Computed values

formula; space group; case; method; remark; result; experimental value
rhombohedral Ga3 In3 Se8; R-3m; -; r2SCAN; -; "unit-cell parameter a 7.988 Å; c 18.96 Å"; -
monoclinic Mn1 Na2 S4 Ti1; P2/m; iron incorporated on the manganese sublattice, site fraction 1/4; r2SCAN; -; "unit-cell parameter a 6.366 Å; unit-cell parameter b 3.595 Å; c 6.849 Å; doped-site bond distance d_avg, averaged over the 6 nearest neighbours 2.510 Å; volume change per atom -0.614 %"; -
trigonal Al4 As1 In2 N5; P3m1; zinc incorporated on the indium sublattice (site 1 of 2), site fraction 1/6; r2SCAN; -; "unit-cell parameter a 3.327 Å; c 16.97 Å; doped-site bond distance d_avg, averaged over the 4 nearest neighbours 2.034 Å; volume change per atom -2.028 %"; -
cubic Mn1 Ti1 W2; F-43m; chromium incorporated on the manganese sublattice, site fraction 1/8; r2SCAN; -; "unit-cell parameter a 6.149 Å; doped-site bond distance d_avg, averaged over the 8 nearest neighbours 2.671 Å; volume change per atom 0.229 %"; -
tetragonal As2 Mg1; I4_122; -; r2SCAN; -; "unit-cell parameter a 7.946 Å; c 4.602 Å"; -
orthorhombic Cd1 Mg1 S1 Te1; I2_12_12_1; chlorine incorporated on the sulfur sublattice, site fraction 1/8; r2SCAN; -; "unit-cell parameter a 6.233 Å; unit-cell parameter b 6.217 Å; c 12.15 Å; doped-site bond distance d_avg, averaged over the 4 nearest neighbours 2.842 Å; volume change per atom 2.083 %"; -
monoclinic Mg5 P1 Rh6; C2/m; nickel incorporated on the rhodium sublattice (13-fold site), site fraction 1/12; r2SCAN; -; "unit-cell parameter a 7.509 Å; unit-cell parameter b 12.79 Å; c 4.304 Å; doped-site bond distance d_avg, averaged over the 13 nearest neighbours 2.744 Å; volume change per atom -0.366 %"; -
kesterite Ag2ZnGeSe4; -; -; HSE06; -; "unit-cell parameter a 6.025 Å; c 11.09 Å"; -
tetragonal Co1 Ga8 Tb2; P4/mmm; germanium incorporated on the gallium sublattice (site 2 of 3), 12.5% Ge doping; PBEsol; not the ground state; "unit-cell parameter a 4.151 Å; c 10.97 Å; doped-site bond distance d_avg, averaged over the 12 nearest neighbours 2.963 Å; volume change per atom 0.430 %"; -
WNi9Sn2; P4/mmm; Cd substituting for Sn, 1 in 8; r2SCAN; -; "unit-cell parameter a 3.659 Å; c 10.96 Å; doped-site bond distance d_avg, averaged over the 12 nearest neighbours 2.625 Å; volume change per atom -0.154 %"; -
monoclinic S1 Se7 Ta1 W3; Cm; tellurium incorporated on the selenium sublattice (site 4 of 7), 7.14% Te doping; r²SCAN+D3(BJ); -; "unit-cell parameter a 26.62 Å; unit-cell parameter b 3.333 Å; c 5.774 Å; doped-site bond distance d_avg, averaged over the 3 nearest neighbours 2.708 Å; volume change per atom 1.559 %"; -
Pd3AgCu2; P4/mmm; -; r2SCAN; -; "unit-cell parameter a 2.964 Å; c 9.696 Å"; -
tetragonal Rh9 Sc2 Ta1; P4/mmm; -; r2SCAN; -; "unit-cell parameter a 3.885 Å; c 11.67 Å"; -
fergusonite yttrium niobate; C2/c; indium incorporated on the niobium sublattice, site fraction 1/4; HSE06; -; "unit-cell parameter a 7.101 Å; unit-cell parameter b 11.01 Å; c 5.156 Å; doped-site bond distance d_avg, averaged over the 4 nearest neighbours 2.078 Å; volume change per atom 2.393 %"; -
hexagonal Ca5 Ir3 O12; P-62m; zirconium incorporated on the calcium sublattice (7-fold site), site fraction 1/10; r2SCAN; -; "unit-cell parameter a 9.301 Å; c 3.214 Å; doped-site bond distance d_avg, averaged over the 7 nearest neighbours 2.192 Å; volume change per atom -1.167 %"; -
MnCoGe; P63/mmc; Ru substituting for Co, 1 in 12; PBEsol; -; "unit-cell parameter a 4.044 Å; c 5.028 Å; doped-site bond distance d_avg, averaged over the 11 nearest neighbours 2.581 Å; volume change per atom 1.265 %"; -
CdZnTe2; R3m; under -3% of biaxial strain in the (0001) plane ({111} on the underlying cubic axes); PBEsol; -; "unit-cell parameter a 4.289 Å; c 22.40 Å"; -
antiperovskite Sc3InN; Pm-3m; -; r2SCAN; -; unit-cell parameter a 4.464 Å; a = 4.45 Å (powder)
tetragonal indium bismuthide; P4/nmm; manganese incorporated on the indium sublattice, site fraction 1/16; r2SCAN; -; "unit-cell parameter a 4.824 Å; c 5.412 Å; doped-site bond distance d_avg, averaged over the 12 nearest neighbours 3.521 Å; volume change per atom 0.104 %"; -
delafossite LaCuO2; -; sodium incorporated on the copper sublattice, site fraction 1/8; r2SCAN; -; "unit-cell parameter a 3.820 Å; c 17.20 Å; doped-site bond distance d_avg, averaged over the 2 nearest neighbours 2.160 Å; volume change per atom 0.152 %"; -
rhombohedral tin arsenide; R3m; -; r²SCAN+D3(BJ); -; "unit-cell parameter a 4.050 Å; c 24.42 Å; density 5.564 g/cm³; avg. NN distance r_NN 2.633 Å; mean interlayer d-spacing 8.139 Å"; -
orthorhombic Se1 Te1 Zn2; Pmm2; -; r2SCAN; -; "unit-cell parameter a 4.171 Å; unit-cell parameter b 12.54 Å; c 5.862 Å"; -
triclinic lithium aluminum molybdate; P-1; tungsten incorporated on the molybdenum sublattice (site 1 of 2), site fraction 1/8; HSE06; -; "unit-cell parameter a 6.629 Å; unit-cell parameter b 6.996 Å; c 7.300 Å; doped-site bond distance d_avg, averaged over the 4 nearest neighbours 1.770 Å; volume change per atom 0.098 %"; -
cubic In7 Pt3; Im-3m; manganese incorporated on the platinum sublattice, site fraction 1/12; r2SCAN; -; "unit-cell parameter a 9.520 Å; doped-site bond distance d_avg, averaged over the 9 nearest neighbours 2.819 Å; volume change per atom 0.501 %"; -